First-principles data

formula, space group, system, method, remark, result, observed
BaSr2Ti3O9, P4/mmm, "neutral Sr vacancy (V_{Sr}), 30-atom cell", GGA-PBEsol, "doubtful: the moment doesn't fit the electron count, so bands are partly filled on this k-mesh", calculated largest energy gap near the Fermi level 1.760 eV; calculated highest occupied to lowest unoccupied eigenvalue gap 0.000 eV, -
InGa2N3, P3m1, "Al incorporated on the Ga sublattice (Al_{Ga}) (site 2 of 4), 1 in 12", HSE06@PBE, -, calculated largest energy gap near the Fermi level 1.462 eV; calculated highest occupied to lowest unoccupied eigenvalue gap 1.462 eV, -
BiSbSeTe2, R3m, "S incorporated on the Se sublattice (S_{Se}), 1 in 7", HSE, -, calculated largest energy gap near the Fermi level 0.432 eV; calculated highest occupied to lowest unoccupied eigenvalue gap 0.432 eV, -
ordered Mg0.5Cd0.5In2O4, F-43m, "H incorporated on the O sublattice (H_{O}) (next to 1 Cd and 3 In), 12.5% H", revPBE+D3(BJ), -, calculated largest energy gap near the Fermi level 2.358 eV; calculated highest occupied to lowest unoccupied eigenvalue gap 0.000 eV, -
Zn2SeTe, R3m, "neutral Te-on-Se antisite, under +0.5% of biaxial strain in the (0001) plane ({111} on the underlying cubic axes), 28-atom cell", HSEsol, -, calculated largest energy gap near the Fermi level 1.704 eV; calculated highest occupied to lowest unoccupied eigenvalue gap 1.704 eV, "undoped ZnSe0.5Te0.5 (alloy, F-43m): band gap = 2.12 eV"
natrite (Na2CO3), -, "B incorporated on the C sublattice (B_{C}), 25% B", revTPSS, -, calculated largest energy gap near the Fermi level 3.998 eV; calculated highest occupied to lowest unoccupied eigenvalue gap 0.000 eV, -
MoSeTe, P-6m2, "neutral antisite Te on the Se sublattice (Te_{Se}), 24-atom cell", HSE06@PBE, -, calculated largest energy gap near the Fermi level 1.125 eV; calculated highest occupied to lowest unoccupied eigenvalue gap 1.125 eV, -
ordered Si0.5Ge0.5, P3m1, "Ga incorporated on the Si sublattice (Ga_{Si}) (site 3 of 6), 1 in 18", GGA-PBE, -, calculated largest energy gap near the Fermi level 0.404 eV; calculated highest occupied to lowest unoccupied eigenvalue gap 0.000 eV, "Si0.5Ge0.5 (alloy, amorphous): optical gap = 1.45 eV (film, hydrogenated a-Si,Ge:H, about 50 at.% Ge, glow discharge, Tauc plot)"
ordered Zr0.75Hf0.25Se2, -, 2D form, DFT-LDA, -, calculated largest energy gap near the Fermi level 0.899 eV; calculated highest occupied to lowest unoccupied eigenvalue gap 0.899 eV, -
ordered Si0.75Ge0.25O2, C2, "neutral antisite Ge on the Si sublattice (Ge_{Si}) (site 2 of 2), 24-atom cell", HSE06@PBE, -, calculated largest energy gap near the Fermi level 6.159 eV; calculated highest occupied to lowest unoccupied eigenvalue gap 6.159 eV, -
tetragonal Zn2TiO4, -, "neutral antisite Zn on the Ti sublattice (Zn_{Ti}), 28-atom cell", B3LYP, "doubtful: the moment doesn't fit the electron count, so bands are partly filled on this k-mesh", calculated largest energy gap near the Fermi level 3.354 eV; calculated highest occupied to lowest unoccupied eigenvalue gap 0.000 eV; total spin moment per cell 1 μ_B; largest on-site spin moment 0.133 μ_B, "undoped Zn2TiO4 (cubic inverse spinel, Fd-3m): optical gap = 3.44 eV (direct Tauc plot, phase assigned within multiphase powder, diffuse reflectance Tauc plot)"
Ga4AlP5, R3m, "Si substituting for P (site 1 of 5), 6.67% Si", PBE+D3(BJ), -, calculated largest energy gap near the Fermi level 1.126 eV; calculated highest occupied to lowest unoccupied eigenvalue gap 0.000 eV, -
Sb6SSe4Te4, Cm, "neutral Se vacancy (3-fold site), 30-atom cell", DFT-LDA, -, calculated largest energy gap near the Fermi level 0.376 eV; calculated highest occupied to lowest unoccupied eigenvalue gap 0.376 eV, -
Ge2ZrTiO8, C222, "neutral O interstitial, 36-atom cell", HSE, -, calculated largest energy gap near the Fermi level 4.497 eV; calculated highest occupied to lowest unoccupied eigenvalue gap 4.497 eV, -
ordered Al0.5Ga0.5As, I-4m2, -, GGA-PBEsol, -, calculated largest energy gap near the Fermi level 0.787 eV; calculated highest occupied to lowest unoccupied eigenvalue gap 0.787 eV, -
Li3NbS4, P-43m, "Se incorporated on the S sublattice (Se_{S}), 1 in 16", r²SCAN, -, calculated largest energy gap near the Fermi level 3.050 eV; calculated highest occupied to lowest unoccupied eigenvalue gap 3.050 eV, -
ordered Mg0.375Cd0.625Se0.25Te0.75, R3m, "neutral antisite Mg on the Cd sublattice (Mg_{Cd}) (site 2 of 5), 48-atom cell", HSE06@PBE, -, calculated largest energy gap near the Fermi level 1.487 eV; calculated highest occupied to lowest unoccupied eigenvalue gap 1.487 eV, -
ordered ZnS0.75Se0.25, Pm, -, DFT-LDA, -, calculated largest energy gap near the Fermi level 2.070 eV; calculated highest occupied to lowest unoccupied eigenvalue gap 2.070 eV, -
LiVF3, R3c, -, WC, -, calculated largest energy gap near the Fermi level 1.170 eV; calculated highest occupied to lowest unoccupied eigenvalue gap 1.170 eV, -
Ga4SnO8, C2/m, "Cl incorporated on the O sublattice (Cl_{O}) (next to 1 Ga and 2 Sn), 12.5% Cl", GGA-PBE, -, calculated largest energy gap near the Fermi level 0.540 eV; calculated highest occupied to lowest unoccupied eigenvalue gap 0.000 eV, -
LaY2ScO6, R3, "Ca incorporated on the Y sublattice (Ca_{Y}) (site 2 of 2), 1 in 6", GGA-PBE, -, calculated largest energy gap near the Fermi level 4.278 eV; calculated highest occupied to lowest unoccupied eigenvalue gap 0.000 eV, -
ordered Sr0.5Ba0.5F2, P4/mmm, "neutral antisite Ba on the Sr sublattice (Ba_{Sr}), 24-atom cell", GGA-PBEsol, -, calculated largest energy gap near the Fermi level 6.448 eV; calculated highest occupied to lowest unoccupied eigenvalue gap 6.448 eV, -
PbFCl-type BaFBr, -, "Te incorporated on the Br sublattice (Te_{Br}), 25% Te", GGA-PBE, -, calculated largest energy gap near the Fermi level 3.195 eV; calculated highest occupied to lowest unoccupied eigenvalue gap 0.000 eV, undoped BaFBr (P4/nmm): optical gap = 7.6 eV (excitation spectrum threshold)
ScPb2NbO6, Amm2, -, GGA-PBE, -, calculated largest energy gap near the Fermi level 2.701 eV; calculated highest occupied to lowest unoccupied eigenvalue gap 2.701 eV, "ScPb2NbO6 (alloy, Pm-3m): band gap = 3.2 eV (optical absorption edge)"